{"compound": "Mg₂BrI₃", "space_group": "Pm", "system": "-1.5% uniaxial strain along [010]", "method": "rVV10", "remark": "without LO-TO splitting", "highest phonon wavenumber at q = 0 (without LO–TO splitting) [1/cm]": 261}
{"compound": "Mg2PN3", "space_group": "Cmc21", "system": "+1% biaxial strain in the (100) plane", "method": "r²SCAN", "remark": "without LO-TO splitting", "highest phonon wavenumber at q = 0 (without LO–TO splitting) [1/cm]": 997}
{"compound": "gold lead arsenide (AuPbAs)", "space_group": "R3m", "method": "PET-MAD-S 1.6+D3(BJ) (machine-learned potential)", "remark": "without LO-TO splitting", "highest phonon wavenumber at q = 0 (without LO–TO splitting) [1/cm]": 255}
{"compound": "Ga4AlBAs6", "space_group": "P3m1", "method": "PET-MAD-S 1.6 (machine-learned potential)", "remark": "without LO-TO splitting", "highest phonon wavenumber at q = 0 (without LO–TO splitting) [1/cm]": 625}
{"compound": "LaRu2GeP", "space_group": "I4mm", "system": "-1% biaxial strain in the (001) plane", "method": "SevenNet-0 (machine-learned potential)", "remark": "without LO-TO splitting", "highest phonon wavenumber at q = 0 (without LO–TO splitting) [1/cm]": 362}
{"compound": "ZrNa₂Cs₂S₃Se", "space_group": "P1", "method": "r²SCAN", "remark": "without LO-TO splitting", "highest phonon wavenumber at q = 0 (without LO–TO splitting) [1/cm]": 383}
{"compound": "Ag₃SbO₄", "space_group": "P4̄3n", "system": "+2% uniaxial strain along [110]", "method": "GGA-PBEsol", "remark": "without LO-TO splitting", "highest phonon wavenumber at q = 0 (without LO–TO splitting) [1/cm]": 630}
{"compound": "ZrHfS₂Te₂", "space_group": "Cm", "system": "-1% biaxial strain in the (100) plane", "method": "r2SCAN+D3(BJ)", "remark": "without LO-TO splitting", "highest phonon wavenumber at q = 0 (without LO–TO splitting) [1/cm]": 312}
{"compound": "HfSi5C6", "space_group": "R3", "system": "+3% biaxial strain in the (0001) plane, other dimensions held", "method": "GGA-PBEsol", "remark": "without LO-TO splitting", "highest phonon wavenumber at q = 0 (without LO–TO splitting) [1/cm]": 804}
{"compound": "PtMn intermetallic", "space_group": "R3̄m", "method": "GGA-PBEsol", "remark": "not the ground state; doubtful; without LO-TO splitting", "highest phonon wavenumber at q = 0 (without LO–TO splitting) [1/cm]": 311}
{"compound": "Ge₁₃C", "space_group": "I4̄m2", "system": "+2% biaxial strain in the (001) plane, other dimensions held", "method": "GGA-PBEsol", "remark": "without LO-TO splitting", "highest phonon wavenumber at q = 0 (without LO–TO splitting) [1/cm]": 425}
{"compound": "Ba2SrSeO6", "space_group": "Fm-3m", "method": "PET-OMAD-S (machine-learned potential)", "remark": "without LO-TO splitting", "highest phonon wavenumber at q = 0 (without LO–TO splitting) [1/cm]": 712}
{"compound": "titanium tungsten oxide (TiW₂O₈)", "space_group": "C2/m", "method": "rVV10", "remark": "without LO-TO splitting", "highest phonon wavenumber at q = 0 (without LO–TO splitting) [1/cm]": 976}
{"compound": "Sn₃Cd₃S₂Se₄", "space_group": "P3̄m1", "system": "on the lattice of Pb3Sn3S2Se4", "method": "r²SCAN", "remark": "without LO-TO splitting", "highest phonon wavenumber at q = 0 (without LO–TO splitting) [1/cm]": 196}
{"compound": "C15 Pt₂La", "space_group": "Fd3̄m", "method": "MACE-MPA-0 (machine-learned potential)", "remark": "without LO-TO splitting", "highest phonon wavenumber at q = 0 (without LO–TO splitting) [1/cm]": 193}
{"compound": "SiS", "space_group": "Cmc2₁", "system": "+2% biaxial strain in the (010) plane", "method": "rVV10", "remark": "without LO-TO splitting", "highest phonon wavenumber at q = 0 (without LO–TO splitting) [1/cm]": 551}
{"compound": "SrPt₂In₂ intermetallic", "space_group": "I4/mmm", "method": "HSE", "remark": "without LO-TO splitting", "highest phonon wavenumber at q = 0 (without LO–TO splitting) [1/cm]": 160}
{"compound": "Ga₂MgGeN₄", "space_group": "I4̄2m", "system": "-1.5% uniaxial strain along [001]", "method": "HSE", "remark": "without LO-TO splitting", "highest phonon wavenumber at q = 0 (without LO–TO splitting) [1/cm]": 748}
{"compound": "elpasolite ScKCs₂Cl₆", "method": "GGA-PBEsol", "remark": "without LO-TO splitting", "highest phonon wavenumber at q = 0 (without LO–TO splitting) [1/cm]": 303}
{"compound": "manganese cobalt germanide (Mn₂CoGe)", "space_group": "F4̄3m", "system": "+1.5% uniaxial strain along [001]", "method": "GGA-PBEsol", "remark": "doubtful; without LO-TO splitting", "highest phonon wavenumber at q = 0 (without LO–TO splitting) [1/cm]": 269}
{"compound": "PbMg3SeTe3", "space_group": "P3m1", "method": "HSE", "remark": "without LO-TO splitting", "highest phonon wavenumber at q = 0 (without LO–TO splitting) [1/cm]": 290}
{"compound": "TiWSi", "space_group": "P4/nmm", "method": "PET-OMat-S (machine-learned potential)", "remark": "without LO-TO splitting", "highest phonon wavenumber at q = 0 (without LO–TO splitting) [1/cm]": 378}
{"compound": "MgRhZn intermetallic", "space_group": "Amm2", "system": "+2% biaxial strain in the (100) plane", "method": "PET-OMAD-S (machine-learned potential)", "remark": "without LO-TO splitting", "highest phonon wavenumber at q = 0 (without LO–TO splitting) [1/cm]": 328}
{"compound": "Ga₂In₂Sc₄SrBa", "space_group": "Amm2", "method": "GGA-PBEsol", "remark": "without LO-TO splitting", "highest phonon wavenumber at q = 0 (without LO–TO splitting) [1/cm]": 216}
{"compound": "MgSiO₃", "space_group": "Ibam", "system": "+3.38% shear strain between [001] and [010]", "method": "GGA-PBEsol", "remark": "without LO-TO splitting", "highest phonon wavenumber at q = 0 (without LO–TO splitting) [1/cm]": 1093, "lab value": "unstrained MgSiO3 (R-3): highest zone-centre phonon = 802 cm⁻¹ (powder, 293 K, Raman spectroscopy)"}
{"compound": "hcp Al", "system": "+0.8% uniaxial strain along [0001]", "method": "vdW-DF3-opt1", "remark": "without LO-TO splitting", "highest phonon wavenumber at q = 0 (without LO–TO splitting) [1/cm]": 296}
{"compound": "Ti₃C₂As", "space_group": "P6₃/mmc", "method": "GGA-PBEsol", "remark": "without LO-TO splitting", "highest phonon wavenumber at q = 0 (without LO–TO splitting) [1/cm]": 650}
{"compound": "NbAu₂ intermetallic", "space_group": "P6/mmm", "system": "at 8 GPa", "method": "r²SCAN", "remark": "without LO-TO splitting", "highest phonon wavenumber at q = 0 (without LO–TO splitting) [1/cm]": 185}
{"compound": "H", "space_group": "Pa3̄", "system": "at 4 GPa", "method": "r2SCAN+D3(BJ)", "remark": "without LO-TO splitting", "highest phonon wavenumber at q = 0 (without LO–TO splitting) [1/cm]": 4437, "lab value": "H2 (P63/mmc) at ambient pressure: highest zone-centre phonon = 4150 cm⁻¹ (coherent Raman spectroscopy of the Q1(0) vibron)"}
{"compound": "In3AlAs4", "space_group": "R3m", "system": "+0.8% uniaxial strain along [11-20]", "method": "PET-OMat-S+D3(BJ) (machine-learned potential)", "remark": "without LO-TO splitting", "highest phonon wavenumber at q = 0 (without LO–TO splitting) [1/cm]": 351}
{"compound": "calcium zirconium oxide (CaZrO₃)", "space_group": "R3c", "method": "rigid-ion Morse (force field)", "remark": "without LO-TO splitting", "highest phonon wavenumber at q = 0 (without LO–TO splitting) [1/cm]": 906}
{"compound": "strontium calcium zinc arsenide (SrCaZnAs₂)", "space_group": "Cmc2₁", "system": "+0.8% biaxial strain in the (100) plane", "method": "r²SCAN", "remark": "without LO-TO splitting", "highest phonon wavenumber at q = 0 (without LO–TO splitting) [1/cm]": 253}